When Li3VO4 [Pmn21] is calculated with HSE06, the calculated Eg is 5.74 eV. Measurements on Li3VO4 (Pmn21) find an optical gap of 3.87 eV (single crystal, UV-visible transmission edge).

We ran r²SCAN+rVV10 on PdRuSbTe₃ [P2₁, No. 4] and found that its bulk modulus K is 102 GPa.

We ran DD-r²SCANH with spin-orbit coupling on RbCuHfSeS₂ [Cmcm, No. 63] and found that its DD-r²SCANH Eg(min. direct) − Eg(fundamental) is 0.00 eV.

We ran r²SCAN+U on BiNi₂O₂(PO₄) [Cmcm, No. 63] and found that its crystallographic density Dx is 6.26 g/cc and its formation energy ΔEcp relative to the most competing phases is 38 meV atom⁻¹.

When the (31-1) surface of Zr2W2C3 [C2/m] (sites: 2) is calculated with RPA, on RPBE's structures, the adsorption energy of CO in the random phase approximation is -1.30 eV.

When Ti₈SnSi₁₅O₄₈ [P1, No. 1] is calculated with r2SCAN, the shear elastic modulus is 65 GPa and the elastic modulus is 163 GPa.

We ran r2SCAN on ScZrCdB₃ [P-3m1, No. 164] and found that its E_form is -0.79 eV atom⁻¹.

We ran r2SCAN on sodium antimony disulfide (NaSbS₂) [R3, No. 146] and found that its magnetization M is 0.00 μB per atom.

When Li₂HgCl₄ [Cmmm, No. 65] is calculated with r²SCAN+rVV10, the magnetization M is 0.00 μB per atom.

We ran r2SCAN on Cu₂ZnAlSi₃AsP₈ [P-4, No. 81] and found that its crystallographic density Dx is 3.49 g/cc and its energy of cohesion is 3.85 eV atom⁻¹.

We ran HSE06 on CoAl₃O₆ [Cm, No. 8] and found that its calculated lowest direct bandgap is 4.45 eV.

When Mg3AlV8O16 [P-4m2] is calculated with r2SCAN, the crystallographic density Dx is 4.34 g/cc, the formation energy ΔEcp relative to the most competing phases is 3 meV atom⁻¹ and the energy of cohesion is 6.05 eV atom⁻¹.